DFT results

1. Al₂O₆SrZr [No. 155]: SCAN electron effective mass 1.41 m_e
2. CaO₄Sn₃ [No. 8], under an applied pressure of 2 GPa: rev-vdW-DF2 electron effective mass 0.45 m_e
3. BaC₂Cl₂N₂PbS₂ [No. 6], -0.8% uniaxial deformation along [010]: DFT (LDA) electron effective mass 0.80 m_e
4. forsterite (Mg₂O₄Si): DFT (PBEsol) electron effective mass 0.41 m_e
5. Cl₄I₂Li₃Na₃ [No. 10], (100) in-plane biaxial strain of +3%, no out-of-plane cell relaxation: DFT (PBEsol) electron effective mass 0.40 m_e
6. BaZrO2I2 [P4mm]: DFT (r2SCAN) electron effective mass 0.72 m_e
7. MgO₃Ti [No. 12], (001) in-plane biaxial strain of +3%, no out-of-plane cell relaxation: DFT (PBE) (remark: doubtful) electron effective mass 4.22 m_e
8. PdZnP4 [Pc]: DFT (PBE) electron effective mass 0.29 m_e
9. NbO₅V [No. 6], ε_biax = +1.6% in the (001) plane: DFT (PBEsol) (remark: doubtful) electron effective mass 1.02 m_e
10. ScPb2NbO6 [Pmm2], +1.6% uniaxial strain along [010], other dimensions held: DFT (PBEsol) (remark: doubtful) electron effective mass 0.80 m_e
11. ordered Ge₁.₅Si₁.₅N₄ [No. 174], ε_biax = +1.5% in the (0001) plane: DFT (PBEsol) electron effective mass 0.36 m_e
12. NaLiMn2O4 [P2], -3% uniaxial strain along [001]: DFT (PBE) (remark: doubtful: the k-points may have missed a band edge, or a crossing of bands) electron effective mass 1.74 m_e
13. Na3ScF6 [Fm-3m]: SCAN electron effective mass 0.60 m_e
14. Pb3TiZr2O9 [Cmmm], at 6 GPa: DFT (LDA) (remark: doubtful) electron effective mass 0.34 m_e
15. CdZn7Te8 [R3m], -1% biaxial strain in the (0001) plane: PBE+D4 electron effective mass 0.08 m_e
16. TaVO5 [Pm], at 4.5 GPa: DFT (r2SCAN) (remark: doubtful) electron effective mass 1.43 m_e
17. ordered In₀.₅Al₀.₅Sb [No. 156]: DFT (PBEsol) electron effective mass 0.04 m_e
18. Al₃B₂InN₆ [No. 156]: DFT (PBE) electron effective mass 0.49 m_e
19. GeHfN₂ [No. 166]: DFT (PBE) (remark: doubtful: the gap is so narrow that the bands may be inverted) electron effective mass 0.60 m_e
20. CuGaO₄Si [No. 12]: LAK electron effective mass 0.97 m_e
21. Ga₂InN₃ [No. 164]: DFT (PBE) (remark: doubtful: the gap is so narrow that the bands may be inverted) electron effective mass 0.21 m_e
22. HfZrS4 [P-3m1], -4.5% uniaxial strain along [1-100], other dimensions held: PBE+D3(BJ) electron effective mass 0.42 m_e
23. Si [No. 217], under an applied pressure of 2 GPa: SCC-DFTB (tight binding) electron effective mass 0.69 m_e [observed: Si (Fd-3m) at ambient pressure: electron mass 0.26 mₑ (a conductivity mass)]
24. Pb₅S₃Se₃Sn [No. 8]: SCAN (remark: doubtful: the gap is so narrow that the bands may be inverted) electron effective mass 0.13 m_e